Simulation summary

Within r2SCAN, ZnGa4As4S (R3m, #160) is found to have a volume of 22.2 Å3/atom.
Within rev-vdW-DF2, CoFCl (P21/m) (spins 90° spiral) is found to have a mean nearest-neighbour distance of 2.122 Å.
Al4CO4 (Cmc21) was studied in HSE06, where its cell parameter a equals 5.733 Å, its cell length b equals 8.551 Å, its cell parameter along the c axis equals 9.095 Å, its density ρ equals 2.740 g cm⁻³, its mean nearest-neighbour distance equals 1.799 Å and its distance from aluminum to the closest atom in its first coordination shell equals 1.749 Å. In the lab, it shows a = 5.76, b = 8.537, c = 9.121 Å (diffraction, on the paper's own axes).
Within r2SCAN+SOC, InAg2SnBi (C2/m, #12) (remark: doubtful: it includes the strain energy of another functional's geometry) is found to have a heat of formation of 0.09 eV/atom.
Within LDA, Pd2Au3In2 (C2/m) is found to have a D(E) averaged from about 0.2 eV below to about 0.2 eV above E_F of 0.290 states/eV per atom.
IrAg7 (Fm-3m, #225) was studied in HSE06, where its theoretical band gap E_g equals 0.00 eV.
Within rev-vdW-DF2, Mn6NiBi2 (P-62m, #189) is found to have a D(E) averaged from about 0.2 eV below to about 0.2 eV above E_F of 0.574 states/eV per atom and a largest on-site spin moment of 3.614 μB.
Within PBEsol, TaMoSi (P-62m) is found to have a theoretical band gap E_g of 0.00 eV.
La2Ni2SnSiAs2 (P4mm, #99) (biaxial ε_∥ = +0.5%, (001) plane) was studied in PET-MAD-S 1.6 (machine-learned potential), where its volume equals 21.4 Å3/atom.
Within HSE06, Sr4Se3 (R-3m, #166) (remark: without LO-TO splitting) is found to have a highest phonon wavenumber at q = 0 (without LO–TO splitting) of 179 cm-1.
Within PBEsol, Ba2CdWO6 (Fm-3m, #225) (constrained to the Ba2MnWO6 lattice) is found to have a mean nearest-neighbour distance of 2.124 Å and an average nearest-neighbor distance at the 6-coordinate Cd site of 2.175 Å.
Within r2SCAN+D3(BJ), ZrSn2S2Se4 (Cm) (at 2 GPa) is found to have a volume of 23.8 Å3/atom.
C26H12Br4GaS14 (P2_1/m, #11) (biaxial ε_∥ = -1.6%, (001) plane) was studied in r2SCAN, where its D(E) averaged from about 0.4 eV below to about 0.4 eV above E_F equals 0.050 states/eV per atom.
Hf3ZrRu4 (C2/m) was studied in HSEsol, where its theoretical band gap E_g equals 0.00 eV.
C4H12F4O2Se2Sn2 (P-1) (+2.4% uniaxial strain along [100], other dimensions held) was studied in PBEsol+D3(BJ), where its theoretical band gap E_g equals 3.66 eV.
BeZnSeTe (Pmm2, #25) (biaxial ε_∥ = -3%, (010) plane) was studied in HSE06, where its theoretical band gap E_g equals 1.92 eV.
Ti2AuAg (Pmm2, #25) was studied in EAM (force field), where its min. optical phonon freq. at Γ (imag. as negative) equals 56.60 cm-1.
Ir2CuAl4 (R-3m, #166) was studied in SevenNet-0 (machine-learned potential) (remark: without LO-TO splitting), where its highest phonon wavenumber at q = 0 (without LO–TO splitting) equals 292 cm-1.
Within r2SCAN, Ag3TeS3F (R3m, #160) is found to have a volume of 23.7 Å3/atom.
Cd5HgS5Se (Cm, #8) was studied in r2SCAN, where its m_e* equals 0.12 m_e.
BaRhO3 (P6_3/mmc, #194) was studied in LDA, where its theoretical band gap E_g equals 0.00 eV.
NaAg2LaP2 (P-3m1, #164) was studied in r2SCAN, where its heat of formation equals -0.76 eV/atom.
Within HSE06+D3(BJ), TaPt2Se3Te3 (Cm, #8) (at p = 2 GPa) is found to have a D(E) averaged from about 0.2 eV below to about 0.2 eV above E_F of 0.396 states/eV per atom.
Within r2SCAN, In2GaAlAs4 (R3m) is found to have a volume of 25.6 Å3/atom.
HfTi2VN4 (Cm, #8) was studied in HSE06 (remark: doubtful: it includes the strain energy of another functional's geometry), where its heat of formation equals -1.66 eV/atom.
Sr4AuHg3 (Pmm2, #25) was studied in PBEsol (remark: doubtful: it relaxed to a cell whose proportions differ from the given one's by over 8%), where its volume equals 31.2 Å3/atom.
Ni5Si (Pmmn, #59) (ferromagnetically ordered) was studied in PBEsol, where its cell parameter a equals 3.487 Å, its cell length b equals 7.294 Å, its cell parameter along the c axis equals 4.884 Å, its density ρ equals 8.597 g cm⁻³ and its mean nearest-neighbour distance equals 2.420 Å.
Ca2HgO3 (Immm, #71) was studied in r2SCAN+D3(BJ), where its volume equals 13.8 Å3/atom.
Within r2SCAN+D3(BJ), ZnAs2Te (R3m, #160) (biaxial ε_∥ = -0.5%, (0001) plane) is found to have a theoretical band gap E_g of 0.44 eV.
Mg6Pd2AlGa (Pmm2, #25) (uniaxial strain ε = +1% along [010]) was studied in r2SCAN (remark: doubtful), where its energy difference ΔE with respect to the unstrained lattice equals 0.359 meV per atom.
Within PBEsol, Fe5Co4Pt (P4/mmm, #123) (uniaxial strain ε = +2.4% along [001]) is found to have a volume of 11.5 Å3/atom.
Mg2SnZnO4 (P2/m) was studied in SCAN (remark: doubtful), where its hole eff. mass (directional harmonic avg.) equals 0.848 m_e.